* CdZnS2 [Pna21]: hybrid DFT (HSE06) computed minimum direct band gap 2.679 eV
* Ba3RhC3N3 [P63/m]: ωB97X computed minimum direct band gap 5.250 eV
* CS2 [Pbcn], at 1.5 GPa: HISS computed minimum direct band gap 3.992 eV, hole eff. mass (directional harmonic avg.) 0.913 m0
* karrooite (MgTi2O5) [Cmcm]: hybrid DFT (HSE06) computed minimum direct band gap 4.496 eV [expt.: band gap = 3.4 eV (pseudobrookite)]
* Sr3Bi2Te6 [R-3m]: HSEsol computed minimum direct band gap 0.966 eV
* Pd2PtCd2O8 [C2/m], on the lattice of Pd2PtZn2O8: AM05 computed minimum direct band gap 1.365 eV
* ScAgOSe [P4/nmm]: hybrid DFT (HSE06) computed minimum direct band gap 2.128 eV
* Cd2Hg3S2Se3 [Cm], -3.6% biaxial strain in the (100) plane: hybrid DFT (HSE06) computed minimum direct band gap 0.573 eV
* C15H10O2 [P-1]: r2SCAN-L computed minimum direct band gap 1.786 eV
* alpha-CF4: TASK computed minimum direct band gap 13.38 eV
* AgYS2O8 [C2/m]: r2SCAN0 computed minimum direct band gap 6.700 eV, median of the optical transition energies 14.59 eV
* H2MgF4 [C2/m]: r2SCAN+D3(BJ) computed minimum direct band gap 7.623 eV
* YTa3O9 [Pnma], on the lattice of LaTa3O9: HSE12 computed minimum direct band gap 4.630 eV
* Lu8O8H7F [R3m], at 15 GPa: DD-r2SCANH computed minimum direct band gap 5.188 eV
* Ca3GeO [Imma], +2.25% uniaxial strain along [010], other dimensions held: DFT (r2SCAN) computed minimum direct band gap 0.327 eV [expt.: Ca3GeO (Imma): optical gap = 0.8 eV (from a Tauc plot for a direct gap, at room temperature, by diffuse reflectance, on a pressed powder)]
* CsRbBr2I4 [R-3m]: hybrid DFT (HSE06) computed minimum direct band gap 2.712 eV, shear modulus (VRH average) 2.34 GPa, Young's modulus (Voigt–Reuss–Hill average) 6.28 GPa, C11 10.40 GPa, C12 6.48 GPa, C13 0.88 GPa
* stannite Cu2ZnSiS4 [I-42m]: hybrid DFT (HSE06) computed minimum direct band gap 2.576 eV [expt.: Cu2ZnSiS4 (wurtz-stannite, Pmn21): smallest direct gap = 3.39 eV (single crystal, E perpendicular to c, extrapolated to 0 K, piezoreflectance)]
* NaLi2AcP2 [P-3m1]: B1WC computed minimum direct band gap 1.948 eV
* Cd2ZnS2Te [P3m1], +1.5% uniaxial strain along [1-100], other dimensions held: HSE12s computed minimum direct band gap 0.561 eV
* Y3GaO6 [Cmc21], +2.4% uniaxial strain along [100], other dimensions held: hybrid DFT (HSE06) computed minimum direct band gap 5.397 eV, energy relative to the unstrained structure 6.301 meV/atom, applied uniaxial stress (σ > 0 for tension) 6.195 GPa [expt.: unstrained Y3GaO6 (Cmc21): band gap = 5.49 eV (powder, UV-visible absorption)]
* ramsdellite TiO2 [Pnma], -1.5% uniaxial strain along [010]: DD-r2SCANH computed minimum direct band gap 4.700 eV [expt.: unstrained TiO2 (anatase, I41/amd): smallest direct gap = 3.98 eV (experiment quoted from earlier work)]
* SO3 [P-421c]: DFT (LDA) computed minimum direct band gap 5.595 eV
* Ag4Al3GaTe8 [Cm], -1.5% uniaxial strain along [001]: hybrid DFT (HSE06) (remark: doubtful) computed minimum direct band gap 0.473 eV
* CaZn2O3 [Immm]: B3LYP computed minimum direct band gap 4.019 eV
* CsGeBiBr6 [P312]: vdW-DF-C09 (remark: doubtful: it relaxed to a cell whose proportions differ from the given one's by over 8%) computed minimum direct band gap 2.686 eV
* Ag3TaSSe3 [R3m], +2% biaxial strain in the (11-20) plane, other dimensions held: MGGAC computed minimum direct band gap 2.477 eV
* Y2ScGaN4 [Cmmm]: LMBJ computed minimum direct band gap 1.598 eV
* C10HgMn2O10 [P-1], +1.5% biaxial strain in the (010) plane: GW (G0W0 from r2SCAN) computed minimum direct band gap 4.560 eV
* C25H20BrNO3 [P1]: HISS+SOC computed minimum direct band gap 4.706 eV
* SbAsSe4 [P-1]: PBE0 computed minimum direct band gap 2.192 eV
* CsHBr2 [I4/mcm]: WC computed minimum direct band gap 4.892 eV
* Na3CaYTe4 [P-43m]: PBE0@PBE computed minimum direct band gap 4.121 eV